Computed values

orthorhombic Fe2NiPt (Pmmm), (110)-oriented surface, 6.4 Å thick
functional: DFT (PBE)
net moment: 1.72 μB per atom

orthorhombic MgPb (Pmma), (100)-oriented surface, 16.0 Å thick
functional: DFT (PBEsol)
remark: doubtful: the cells may differ in a second way, such as a distortion that only some of them made, so their differences needn't come from the stated change
surface energy: 0.45 J/m²

trigonal PtSeTe (P3m1), (11-20)-oriented surface, 5.9 Å thick
functional: DFT (PBE)
remark: doubtful: it includes the strain energy of another functional's geometry
surface energy: 0.74 J/m²

Al6Sb5P (Cm)
functional: DFT (PBE)
remark: doubtful
static permittivity: 13.2

zinc-blende SiGe (F-43m), (110) surface, 6.0 Å film, hydrogen-capped
functional: DFT (PBE)
surface energy relative to the bulk and H2 molecules: 0.225 J/m²

monoclinic Si2TiZr (P21/m)
functional: PET-MAD-S 1.6 (machine-learned potential)
energy of formation: -0.87 eV per atom

monoclinic As2BiCu4PS4 (Pm)
functional: DFT (PBE)
remark: doubtful: it includes the strain energy of another functional's geometry
energy of mixing from Cu4BiAs3S4 and Cu4BiP3S4 in the Pm structure: 2.127 meV/atom

orthorhombic AlAsInSb (Pmm2)
functional: DFT (PBEsol)
volume: 28.4 Å³ per atom

BeGePAs (R3m)
functional: DFT (r2SCAN)
remark: doubtful: it includes the strain energy of another functional's geometry
energy of formation: -0.21 eV per atom

tetragonal IrRuSi4 (P4/mmm), Fe_Ru, on 1 of 4 sublattice sites
functional: DFT (PBE)
lattice constant a: 3.990 Å
lattice constant c: 5.702 Å
mean distance from the doped site to its 8 nearest neighbours: 2.324 Å
change in volume per atom: -1.840 %

orthorhombic CSi3 (Pmn21), (100)-oriented surface, 5.0 Å thick
functional: DFT (r2SCAN)
density of states within about 0.2 eV of the Fermi level: 0.170 states/eV per atom

CsVAs2Te7 (C2), (100) surface, 10.6 Å film
functional: DFT (PBE)
mean distance to the nearest neighbour: 2.710 Å
distance between the film's outermost nuclei: 8.904 Å
shortest distance between two atoms: 2.505 Å

InGaN2 (P3m1), neutral N vacancy (next to 1 Ga and 3 In), 36-atom cell
functional: DFT (PBE)
mean outward shift of the defect site's first shell of neighbours: -0.071 Å
largest shift of a host atom: 0.179 Å

tetragonal LaMnRuSi2 (I-4m2), (100)-oriented surface, 6.1 Å thick
functional: WC
net moment: 0.57 μB per atom

R-Nb2O5 (C2/m), (110)-oriented surface, 7.3 Å thick
functional: DFT (r2SCAN)
ionization potential: 7.08 eV
observed: Nb2O5 (phase not stated): ionisation energy = 7.79 eV

rhombohedral NbSSe (R3m)
functional: optB88-vdW
density of states within about 0.2 eV of the Fermi level: 0.906 states/eV per atom
mean Fermi velocity: 2.261 10⁵ m/s

Sc2AlIn3N6 (P2/m)
functional: TPSS
mean electron mass: 0.13 electron masses

orthorhombic Co2Mo2Si3Ti (Cmcm)
functional: SevenNet-l3i5 (machine-learned potential)
shear modulus (Hill average): 65.52 GPa
Young's modulus (Hill average): 177.6 GPa
highest zone-centre vibration of the computed cell: 480.4 cm⁻¹

CoNiBr4 (C2/m)
functional: rev-vdW-DF2
lattice constant a: 12.34 Å
lattice constant b: 3.607 Å
lattice constant c: 6.369 Å
density: 5.196 g/cm³
mean distance to the nearest neighbour: 2.536 Å
β of the conventional cell: 99.62 °

pyrochlore In2Mn2O7
functional: DFT (PBEsol)
lattice constant a: 9.713 Å
observed: a = 9.711 Å (cubic pyrochlore, 300 K, powder XRD)

monoclinic AgBr2Cs (P21/m), Te_Br (4-fold site), on 1 of 16 sublattice sites
functional: LAK
remark: doubtful: it includes the strain energy of another functional's geometry
substitution energy: 2.32 eV

In2S4Zn, Cu_Zn in a sheet, +1.2% in-plane biaxial strain, 1 in 4 substituted
functional: PBE+D3
remark: doubtful: the moment doesn't fit the electron count, so bands are partly filled on this k-mesh
net spin moment of the cell: 0.777 μB
largest spin moment on one atom: 0.241 μB

orthorhombic InSe (Pnnm), (001)-oriented surface, 6.2 Å thick
functional: HSE06@PBE
electron affinity: 4.57 eV
observed: InSe (layered, R3m): electron affinity = 4.45 eV (few layers)

CoFe2O4 (Fd-3m)
functional: MACE-MPA-0 (machine-learned potential)
volume: 11.4 Å³ per atom